As measured, LiTaO3 (trigonal, R3c) at ambient pressure has a density of 7.45 g/cm³ (single crystal, 298 K). According to HSE06, LiTaO3 in Pnma, No. 62 (at 6 GPa) has a lattice parameter a of 5.041 angstrom, a b-axis lattice constant of 7.962 angstrom, a cell parameter along the c axis of 4.666 angstrom, a volumetric mass density of 8.367 g/cm³, a mean nearest-neighbour distance of 1.882 angstrom and a shortest O nearest-neighbour distance of 1.867 angstrom.
According to PET-MAD-S 1.6 (machine-learned potential), AuSn4Sb in R-3m, No. 166 has an atomic volume of 28.1 Å³ per atom.
According to r²SCAN, ordered Mg0.5Cd0.125Hg0.125Zn0.25Se in Pm, No. 6 has a calculated direct gap Eg,dir of 1.373 eV.
At the PET-OMAD-S (machine-learned potential) level, CuSiP2 in I-42d shows an atomic volume of 17.5 Å³ per atom.
At the rev-vdW-DF2 level, Ta5Si2C7 in R3m, No. 160 shows an atomic volume of 12.0 Å³ per atom.
At the r2SCAN+rVV10 level, Pd3Pt3Al8 in P2/m, No. 10 shows a density of states within about 0.4 eV of the Fermi energy of 0.255 states/eV per atom.
At the AK13 level, C4H8N2O2Se in P-1, No. 2 (+0.5% biaxial strain in the (010) plane) shows a calculated direct gap Eg,dir of 2.871 eV.
At the PBEsol level, ScPt2Zn2 in P4/mmm, No. 123 (on the lattice of LaPt2Zn2) shows a density of states within about 0.2 eV of the Fermi energy of 0.523 states/eV per atom, a polycrystalline shear modulus in the Voigt-Reuss-Hill approximation of 13.97 GPa, an E_Hill of 39.57 GPa, a second-order elastic constant C11 of 116.7 GPa, a second-order elastic constant C12 of 25.89 GPa and a second-order elastic constant C13 of 67.73 GPa.
At the r²SCAN level, CrMnSb2O8 in Cmmm, No. 65 shows a ΔEf of -1.90 eV per atom.
At the r²SCAN level, Ta11Mo in Cmmm, No. 65 shows a volumetric mass density of 16.15 g/cm³, a mean nearest-neighbour distance of 2.825 angstrom, a lattice parameter a of 4.655 angstrom, a b-axis lattice constant of 13.97 angstrom, a cell parameter along the c axis of 6.597 angstrom and a mean Mo-site bond distance (CN = 8) of 2.814 angstrom.
At the HSE06 level, Y2IrPd3 in R-3m shows a density of states within about 0.2 eV of the Fermi energy of 0.595 states/eV per atom.
At the PET-OMAD-S (machine-learned potential) level, Nb4W5 in P-3m1, No. 164 shows a second-order elastic constant C44 of 78.40 GPa, a Poisson's ratio (Hill) of 0.348, an isotropic aggregate VP of 4.733 km/s, an aggregate shear-wave velocity VS of 2.284 km/s and a Debye temperature (elastic) of 300.5 K.
According to r²SCAN, TiW2AlC2 in P63/mmc, No. 194 (+1.5% biaxial strain in the (0001) plane) has a density of states within about 0.4 eV of the Fermi energy of 0.417 states/eV per atom, a strain energy of 8.158 meV/atom and a mean in-plane normal stress in the tension-positive convention of 6.988 GPa.
According to MACE-MPA-0 (machine-learned potential), Mg2Zn3SSe4 in R3m has a second-order elastic constant C44 of 18.24 GPa, a Poisson's ratio (Hill) of 0.321, an isotropic aggregate VP of 4.524 km/s, an aggregate shear-wave velocity VS of 2.324 km/s and a Debye temperature (elastic) of 267.3 K.
According to DSH, C10H12O8 in P-1 (at 6 GPa) has a calculated direct gap Eg,dir of 6.629 eV.
At the PET-OMat-S (machine-learned potential) level, Cd2PbSiP4 in I-42m, No. 121 shows a bulk elastic modulus of 58 GPa.
According to PET-MAD-S 1.6 (machine-learned potential), CaSiCl6 in Fm-3m, No. 225 has an atomic volume of 30.2 Å³ per atom.
According to PBEsol, YFe2N6 in P6/mmm, No. 191 has a volumetric mass density of 5.595 g/cm³, a mean nearest-neighbour distance of 1.574 angstrom, a lattice parameter a of 5.158 angstrom, a cell parameter along the c axis of 3.667 angstrom and a mean N-site bond distance (CN = 2) of 1.595 angstrom.
At the SevenNet-l3i5 (machine-learned potential) level, Sc3TiO in Pm-3m, No. 221 (remark: not the ground state) shows a softest optical mode frequency at q = 0 (negative if unstable) of 134.2 cm-1.
When MoN (P63mc) is measured, the band gap is 0 eV (a metal, no gap). At the WC level, zinc-blende MoN shows a calculated Eg of 0.00 eV.
At the r2SCANh level, NaTaI6 in C2/m, No. 12 shows a calculated direct gap Eg,dir of 1.885 eV.
According to GAM, CaLa2IrO6 in R-3, No. 148 has an atomic volume of 14.4 Å³ per atom.
According to HSE06, RbZnAuTe2 in Cmme, No. 67 (-2.4% biaxial strain in the (010) plane) has a calculated direct gap Eg,dir of 2.575 eV, a strain energy of 3.941 meV/atom and a mean in-plane normal stress in the tension-positive convention of -0.754 GPa.
According to PET-OMat-S (machine-learned potential), La3Ru2Zn4 in C2/m has a ΔEf of -0.30 eV per atom.
At the MACE-MPA-0 (machine-learned potential) level, MnFeCo2Ni4 in Pmm2 (-3% biaxial strain in the (001) plane) shows a strain energy of 18.47 meV/atom and a mean in-plane normal stress in the tension-positive convention of -9.410 GPa.
According to r²SCAN, Bi2RuTiO6 in R-3m, No. 166 (remark: doubtful: the gap is so narrow that the bands may be crossed or inverted) has a calculated direct gap Eg,dir of 0.025 eV.
At the r2SCAN+rVV10 level, ordered CGe0.5Si0.5 in R3m, No. 160 (-2% biaxial strain in the (0001) plane) shows a lattice parameter a of 2.837 angstrom, a cell parameter along the c axis of 39.73 angstrom, a volumetric mass density of 4.487 g/cm³, a mean nearest-neighbour distance of 1.836 angstrom, a shortest Si nearest-neighbour distance of 1.791 angstrom and a maximum distance from Si to its first-shell neighbors of 1.838 angstrom.
At the r2SCAN+D3(BJ) level, V2Zr3S3Se7 in P3m1, No. 156 shows a density of states within about 0.4 eV of the Fermi energy of 0.389 states/eV per atom, a spin polarisation in the vicinity of the Fermi level of 73.34 % and a maximum local spin moment of 1.490 μ_B.
According to LAK, Ag2CaI4 in C2/m, No. 12 has a calculated Eg of 2.79 eV.
According to PBEsol, FeCo3B4 in Pm, No. 6 has a shortest Fe nearest-neighbour distance of 2.078 angstrom and a maximum distance from Fe to its first-shell neighbors of 2.118 angstrom.
At the HSE06 level, ordered In0.5Ga0.5P0.5As0.5 in Pm, No. 6 shows a calculated Eg of 1.10 eV.
At the r²SCAN level, Ag4WO5 in I4/m, No. 87 (-2% biaxial strain in the (001) plane) shows a strain energy of 5.349 meV/atom and a mean in-plane normal stress in the tension-positive convention of -2.856 GPa.